DFT results

* ordered In0.5Ga0.5S (R3m, rhombohedral), nanosheet, 4-layer: HSE06@PBE calculated smallest direct gap 1.691 eV
* LaSO (Cmce, orthorhombic): BLYP+D3(BJ) calculated smallest direct gap 2.099 eV
* β-Si3N4, (0001) surface, 4.4 Å thick layer: LDA calculated smallest direct gap 1.318 eV; vs measured: bulk Si3N4 (c (cubic), Fd-3m): band gap = 4.8 eV
* NaTaN2 (R-3m, rhombohedral), (11-20) surface, 4.7 Å thick layer: HSE06@PBE calculated smallest direct gap 1.727 eV
* ordered LiTa0.5Nb0.5O3 (R-3, rhombohedral), (11-20) surface, 5.2 Å thick layer: r²SCAN+D3(BJ)-ATM calculated smallest direct gap 3.853 eV
* WSeTe (P63mc), sheet, 2 layers: r2SCAN calculated smallest direct gap 0.968 eV
* Sb2STe2 (R3m, rhombohedral): LDA (VWN) calculated smallest direct gap 0.425 eV
* ordered Hg0.5Zn0.5Te (R3m, rhombohedral), (11-20) surface, 6.7 Å thick layer: PBE calculated smallest direct gap 1.186 eV
* GeSb2SeTe3 (R3m, rhombohedral): HSE06 calculated smallest direct gap 0.503 eV
* low quartz (SiO2), (0001) surface, 9.1 Å thick layer: HSE06@PBE calculated smallest direct gap 5.791 eV; vs measured: bulk SiO2 (P42/mnm): optical gap = 8.75 eV (single crystal, 290 K, optical absorption threshold)
* ordered Hf0.75Zr0.25S2 (P2/m, monoclinic), nanosheet, 1 monolayer: HSE06@PBE calculated smallest direct gap 2.143 eV
* β-Ge3N4 (P6_3/m, hexagonal), (0001) surface, 6.2 Å thick layer: HSE06@PBE calculated smallest direct gap 2.394 eV
* 2H-WTe2: HSE06 calculated smallest direct gap 1.462 eV
* CuPt-ordered Ga0.5Al0.5As (R3m, rhombohedral), (11-20) surface, 6.0 Å thick layer: HSE06 calculated smallest direct gap 1.000 eV
* ordered GeS0.5Te0.5 (Cm, monoclinic), (010) surface, 8.1 Å thick layer: HSE03 calculated smallest direct gap 1.465 eV
* 3R-WS2 (R3m), sheet, 4 layers: LDA calculated smallest direct gap 1.653 eV; vs measured: bulk WS2 (3R, R3m): smallest direct gap = 2.06 eV (77 K, A exciton transition energy, exciton binding not added)
* lonsdaleite (C) (P6_3/mmc, hexagonal), (10-11) surface, 16.4 Å layer with hydrogen surface passivation: PBE+D3 calculated smallest direct gap 2.106 eV; vs measured: bulk C (diamond, Fd-3m): smallest direct gap = 7.3 eV
* orthorhombic CsPbBr3 (Pnma, orthorhombic): PBEsol calculated smallest direct gap 2.858 eV
* rock-salt SrTe (Fm-3m, cubic), (110) surface, 18.7 Å thick layer: HSE06+D3(BJ) calculated smallest direct gap 2.202 eV; vs measured: bulk SrTe (Fm-3m): smallest direct gap = 3.6 eV (optical spectroscopy)
* wurtzite ZnS (P63mc): r2SCAN calculated smallest direct gap 2.778 eV; vs measured: band gap = 3.91 eV (2H, 2 K, gap at Gamma)
* Zn2SSe (Cm), (010) surface, 9.7 Å film: r2SCAN calculated smallest direct gap 2.663 eV
* ferroelectric LiNbO3 (R3c), (11-20) surface, 5.2 Å film: HSE06@PBE calculated smallest direct gap 5.464 eV; vs measured: bulk LiNbO3 (R3c): smallest direct gap = 4.3 eV (single crystal, 298 K, direct transition)
* LiAgF2 (Pmn2_1, orthorhombic), (100) surface, 9.4 Å thick layer: HSEsol calculated smallest direct gap 3.271 eV
* ordered In0.2Ga0.4Al0.4As (Cm, monoclinic): HSE06@PBE calculated smallest direct gap 1.193 eV